## Si2N2O [Cmc21], (010) surface, 8.3 Å film
PBEsol results
calculated minimum vertical band gap: 2.958 eV

## KH2N [P21/m], neutral H vacancy, 32-atom cell, from the pure elements
PBE results
formation enthalpy: 2.3 eV

## Pb₂Si₃C₅ [C2], neutral Pb interstitial, 30-atom cell, μ_i = μ_i(pure element)
PBE results
formation enthalpy: 9.0 eV

## SiGe [Imm2], neutral H interstitial, supercell size: 32 atoms
PBEsol results
maximum host-atom displacement: 0.743 angstrom

## In₂PAs [Pmn2₁], substitutional Si on the As site, 1-in-8 replacement
r2SCAN results
unit-cell edge length a: 4.218 angstrom
cell parameter along the b axis: 7.359 angstrom
c-axis lattice parameter: 6.958 angstrom
average nearest-neighbor distance at the 4-coordinate dopant site: 2.560 angstrom
per-atom volume change ΔV/V_0: -0.196 %

## HfNbCN [R3m]
PBE results
density of electronic states g(E) within roughly 0.4 eV on either side of the Fermi level: 0.332 states/eV per atom

## Fe2Pt8Co5Ni [I-42m]
PBE results
density of electronic states g(E) within roughly 0.4 eV on either side of the Fermi level: 1.114 states/eV per atom
spin polarization near the Fermi level: -45.28 %
largest atomic spin magnetic moment: 2.898 μB
FePt₄Ni₃–FePt₄Co₃ mixing energy (P4̄m2 endmembers as reference): -0.843 meV per atom

## 3R-WS₂ [R3m], substitutional Se on the S site (site 1 of 2), 1-in-24 replacement
r2SCAN+rVV10+SOC results
remark: doubtful: it includes the strain energy of another functional's geometry
substitution energy E_sub: 0.6 eV

## CdHgSTe [P3m1], neutral vacancy on the Hg sublattice, 36-atom cell, μ_i = μ_i(pure element)
PBE results
formation enthalpy: 1.7 eV

## In2Al2P3As [Cm]
AM05 results
remark: doubtful: it includes the strain energy of another functional's geometry
heat of formation: -0.3 eV atom⁻¹

## alpha-GeSe [Pnma]
rev-vdW-DF2 results
unit-cell edge length a: 11.00 angstrom
cell parameter along the b axis: 3.891 angstrom
c-axis lattice parameter: 4.381 angstrom
calculated density: 5.368 g/cm^3
⟨d_NN⟩: 2.589 angstrom
mean interlayer d-spacing: 5.501 angstrom
lab value: a = 10.79, b = 3.82, c = 4.38 Å (diffraction, on the paper's own axes), density = 5.6 g/cm³

## Li₂IrIn [F4̄3m], neutral vacancy on the Ir sublattice, supercell size: 32 atoms
LAK results
density of electronic states g(E) within roughly 0.4 eV on either side of the Fermi level: 0.318 states/eV per atom